| compound | space group | system | measured | method | remark | result |
|---|---|---|---|---|---|---|
| ordered Mg$_{0.5}$Hg$_{0.5}$Te | R3m | - | - | HSE06@PBE | - | calculated smallest direct gap 0.998 eV |
| TaVN2 | P3m1 | - | - | PET-OMat-S (machine-learned potential) | - | energy of formation -0.84 eV per atom |
| PdPt2 | P63/mmc | on the lattice of PdNi2 | - | PBE | - | density of states within about 0.2 eV of the Fermi level 1.539 states/eV per atom |
| Fe$_{5}$Co$_{2}$ | C2/m | - | - | EAM (force field) | - | bulk modulus 180 GPa |
| tellurium (Te) | Pm$\bar{3}$m | - | - | LDA | - | density of states within about 0.2 eV of the Fermi level 0.534 states/eV per atom; mean Fermi velocity 16.28 10⁵ m/s |
| Ti$_{2}$Ir$_{3}$Pt$_{3}$B$_{2}$ | P4mm | 6 GPa | - | r2SCAN+SOC | - | calculated band gap 0.00 eV |
| GeCr$_{2}$O$_{4}$ | Fd$\bar{3}$m | - | - | PBE | not the ground state | energy of formation -1.60 eV per atom |
| LiPdGa2 | Fm-3m | - | - | r²SCAN | - | calculated band gap 0.00 eV |
| tellurium(IV) oxide (TeO$_{2}$) | P4$_{3}$2$_{1}$2 | (001) biaxial strain, ε$_{∥}$ = +1.6%, ε$_{⊥}$ = 0 | unstrained TeO2 (P41212): refractive index = 2.27 (at 633 nm); unstrained TeO2 (alpha, tetragonal paratellurite, P41212): electronic permittivity = 5.38 (single crystal, along c, 300 K, FT-IR reflectance); unstrained TeO2 (paratellurite, P41212): size of the birefringence = 0.16 (single crystal, at 589 nm) | PBE | - | lowest optical phonon at the zone centre (negative if imaginary) 58.07 cm⁻¹; mean electronic relative permittivity 5.463; long-wavelength refractive index (mean over directions) 2.337; birefringence (extraordinary less ordinary index) 0.134 |
| ordered In$_{0.5}$Al$_{0.5}$P$_{0.5}$As$_{0.5}$ | Pmm2 | 0.5 GPa | - | PBE | - | volume 24.6 Å³ per atom |
| cubic double perovskite Sr2CdWO6 | Fm-3m, #225 | at a pressure of 2 GPa | - | PBE | doubtful | hole mass (harmonic mean over directions) 0.624 m_e |
| WSn$_{3}$S$_{8}$ | R$\bar{3}$m | ε$_{biax}$ = -0.8% in the (0001) plane | - | PBE | - | lattice constant a 7.446 Å; lattice constant c 17.92 Å; density 4.610 g/cm³; mean distance to the nearest neighbour 2.507 Å; shortest distance from W to its first shell of neighbours 2.423 Å; longest distance from W to its first shell of neighbours 2.423 Å |
| NbW | Pm$\bar{3}$m | - | - | RPBE | - | density of states within about 0.2 eV of the Fermi level 0.571 states/eV per atom; mean Fermi velocity 8.357 10⁵ m/s |
| BaS2 | C2/c | - | - | r²SCAN | doubtful | hole mass (harmonic mean over directions) 1.554 m_e |
| Li2TlBiCl6 | Fm-3m | - | - | PET-OMAD-S (machine-learned potential) | without LO-TO splitting | top optical phonon 273 cm⁻¹ |
| Co$_{2}$Ni$_{3}$Cu$_{2}$ | R3m | (0001) biaxial strain, ε$_{∥}$ = -3%, ε$_{⊥}$ = 0 | - | MACE-MPA-0 (machine-learned potential) | - | energy relative to the unstrained cell 33.22 meV/atom; mean in-plane stress, positive in tension -17.48 GPa |
| Cu2AuCl3 | P-3m1 | - | - | PBEsol | - | lattice constant a 3.386 Å; lattice constant c 10.26 Å; density 7.017 g/cm³; mean distance to the nearest neighbour 2.495 Å |
| Cr$_{2}$CoGa | Fm$\bar{3}$m | 1.5 GPa | - | PBE | - | density of states within about 0.2 eV of the Fermi level 1.106 states/eV per atom; mean Fermi velocity 1.812 10⁵ m/s; spin polarisation near the Fermi level 67.52 %; largest spin moment on one atom 2.234 μB |
| Al$_{7}$Ge$_{2}$Si$_{7}$ | P3m1 | constrained to the Sn$_{7}$Ge$_{2}$Si$_{7}$ lattice | - | r²SCAN | - | density of states within about 0.4 eV of the Fermi level 0.489 states/eV per atom |
| AuHO | Aem2 | ε$_{biax}$ = -0.8% in the (100) plane | - | r2SCAN+D3(BJ) | - | calculated band gap 0.46 eV |
| NbWO$_{4}$ | Cmmm | ε$_{biax}$ = +1.2% in the (001) plane | - | PBE | - | density of states within about 0.2 eV of the Fermi level 0.497 states/eV per atom; energy relative to the unstrained cell 5.078 meV/atom; mean in-plane stress, positive in tension 6.029 GPa |
| AuCuSnBi | P3m1 | - | - | r²SCAN | - | density of states within about 0.2 eV of the Fermi level 0.425 states/eV per atom; mean Fermi velocity 8.424 10⁵ m/s |
| PbAs2Se2Te2 | R-3m | - | - | LDA | - | lowest optical phonon at the zone centre (negative if imaginary) 39.71 cm⁻¹ |
| Ge2Sc2SeTe4 | Cm | - | - | r²SCAN | - | volume 28.5 Å³ per atom |
| Cr$_{2}$OSeI$_{2}$ | Pmm2 | - | - | rev-vdW-DF2 | - | density of states within about 0.2 eV of the Fermi level 0.440 states/eV per atom; spin polarisation near the Fermi level 96.69 %; largest spin moment on one atom 3.128 μB |
| HfSiN2O | Cm | - | - | MACE-MPA-0 (machine-learned potential) | - | volume 14.3 Å³ per atom |
| corundum-type gallium sesquioxide | - | - | Ga2O3 (C2/m): formation enthalpy = -2.2459 eV/atom (298 K) | PBEsol | - | energy of formation -1.93 eV per atom |
| wurtzite indium monophosphide | - | - | InP (zincblende, F-43m): shear modulus = 36.5 GPa (isotropic polycrystal average), Young's modulus = 93.8 GPa (isotropic polycrystal average) | vdW-DF-cx | - | shear modulus (Hill average) 29.81 GPa; Young's modulus (Hill average) 77.19 GPa; elastic constant C11 106.0 GPa; elastic constant C12 46.17 GPa; elastic constant C13 33.85 GPa |
| Li$_{2}$NiIn | F$\bar{4}$3m | constrained to the Li$_{2}$PdIn lattice | - | MACE-MPA-0 (machine-learned potential) | without LO-TO splitting | top optical phonon 345 cm⁻¹ |
| rock-salt yttrium(III) nitride | - | - | band gap = 1.5 eV | B3LYP | - | calculated band gap 1.64 eV |
| Sn$_{2}$CGe | P3m1 | - | - | r²SCAN | - | density of states within about 0.2 eV of the Fermi level 0.133 states/eV per atom |
| ZrNbO$_{4}$ | P4/mmm | shear strain of +1.12% between the [110] and [001] directions | - | PBEsol | - | calculated band gap 0.00 eV |